| Formula | Space group | System | Method | Average volume per atom [A^3/atom] | observed |
|---|---|---|---|---|---|
| LiH | No. 225 | -1.2% (111) biaxial strain | MACE-MPA-0 (machine-learned potential) | 7.8 | unstrained LiH (Fm-3m): volume 8.16 Å³/atom (diffraction) |
| SbAuNAs | R3m | at 3 GPa | DFT (r2SCAN) | 20.5 | - |